Simulation summary

Experimentally, CoBr2 (P-3m1) has an ordered moment of 2.8 μB (for Co, neutron diffraction). Calculations on CoBr2 (P-3m1) with r2SCAN+rVV10 yield a largest atomic moment of 2.58 μB, a magnetisation of 0.00 T and a lead of parallel spins over the best other order of -5 meV per magnetic atom.
With r2SCAN+rVV10, we obtain for the thallium mercury palladium selenide Tl₄HgPdSe₄ (I-4) a calculated band gap of 0.06 eV.
Calculations on Ru2VO6 (Pc) with r2SCAN+U yield a magnetic moment of 0.00 μB/atom.
With r2SCAN, we obtain for the silver ruthenium oxide Ag₄RuO₅ (P4/mbm) a formation energy of -0.48 eV/atom.
Calculations on NaTcO(AsO₄) (Pnma) with r2SCAN yield a shear modulus of 63 GPa and a Young's modulus of 161 GPa.
Calculations on MgGa₂SiAs₄ (I-42m) (light: sun, lifetime: 1, gap: HSE06, bands: semilocal) with HSE06, with r2SCAN's spin-orbit correction yield a calculated band gap in the cell of 1.54 eV.
Calculations on the aluminum oxide Al₄O₅ (P-1) with r2SCAN yield a formation energy of -2.98 eV/atom.
With r2SCAN, we obtain for the strontium indium rhodium oxide SrInRhO₄ (Pmc2₁) a volume of 12.4 Å³/atom.
Calculations on Cr2VO6 (P42/mnm) with r2SCAN+U yield a shear modulus of 115 GPa and a Young's modulus of 296 GPa.
With HSE06, we obtain for Li₂Hf₂RhPtAlSn (R3m) a calculated least direct gap of 1.82 eV and a calculated band gap with spin-orbit coupling of 1.70 eV.
With r2SCAN, we obtain for Co2Sn2Ge (P6/mmm) a calculated band gap of 0.00 eV.
Calculations on the titanium manganese carbide Ti₃Mn₃C (Fd-3m) (double counting: fixed, bands: r2scan, kelvin: 600) with r2SCAN+DMFT at 600 K with a fixed double counting, paramagnetic yield a paramagnet's gap by DMFT of 0.0 eV, a mass enhancement by DMFT of 1.36, an electronic heat capacity coefficient γ by DMFT, per formula unit of 23.6 mJ/(mol K²), a paramagnet's largest lasting local moment along one axis by DMFT of 0.43 μB and a largest instantaneous local moment along one axis by DMFT of 2.03 μB.
With r2SCAN+U, we obtain for the copper cobalt indium oxide CuCoInO₄ (P-1) a density of 6.11 g/cm³ and an energy above competing phases of 187 meV/atom.
Calculations on the titanium manganese hydride TiMnH (R3) with r2SCAN yield a shear modulus of 67 GPa and a Young's modulus of 158 GPa.
Calculations on the tantalum boride Ta₇B₂ (P2/m) with r2SCAN yield a volume of 15.3 Å³/atom.
Calculations on the nickel zirconium oxide Ni₃ZrO₅ (P3) with r2SCAN+U yield a density of 6.10 g/cm³ and an energy above competing phases of 78 meV/atom.
Calculations on intermetallic ScFe (Pm-3m) with r2SCAN yield a formation energy of 0.11 eV/atom.
Calculations on Tl4SiO4 (I41/a) with r2SCAN yield a density of 7.32 g/cm³, an energy above competing phases of 19 meV/atom and a cohesive energy of 4.21 eV/atom.
With r2SCAN, we obtain for the hafnium zirconium nitride Hf₄Zr₃N (P6₃22) a volume of 20.4 Å³/atom.
With r2SCAN, we obtain for ordered Fe₃Ge₀.₅Si₀.₅ (P4/mmm) a magnetic moment of 1.78 μB/atom.
Calculations on Mn2PdGa (I4/mmm) with r2SCAN yield a volume of 14.9 Å³/atom.
With r2SCAN, we obtain for the (203) surface of Li2VN2 (P42/nmc) a work function of 2.42 eV.
With r2SCAN, we obtain for ordered Hf₀.₅Ti₀.₅Mn₂ (R3m) a bulk modulus of 54 GPa.
Calculations on intermetallic Fe₅CoPt₂ (R-3m) with r2SCAN yield a magnetic moment of 2.27 μB/atom.
With r2SCAN, we obtain for Y₅C₃P (P2/m) a volume of 19.4 Å³/atom.
With r2SCAN, we obtain for the ordered Sn₀.₅Ge₀.₅ (100) surface (Pnnm) a work function of 4.56 eV.
Calculations on intermetallic Cs₃AuSn₄ (P-4m2) with r2SCAN yield a density of 4.96 g/cm³, an energy above competing phases of 44 meV/atom and a cohesive energy of 2.67 eV/atom.
With r2SCAN+U, we obtain for the (001) surface of iron oxide FeO₃ (I222) a surface energy of 0.67 J/m2.
With r2SCAN, we obtain for the strontium cobalt manganese nitride SrCoMnN₂ (Pmmn) a formation energy of -0.57 eV/atom.
Calculations on Cs3BiTe3 (P213) with r2SCAN+rVV10 yield a volume of 49.1 Å³/atom.
Calculations on the yttrium rhodium germanide Y₄Rh₇Ge₆ (Cmmm) with r2SCAN yield a formation energy of -0.91 eV/atom.
Calculations on magnesium polonide (F-43m) with r2SCAN yield a relative energy of the rock-salt form of 72 meV per atom.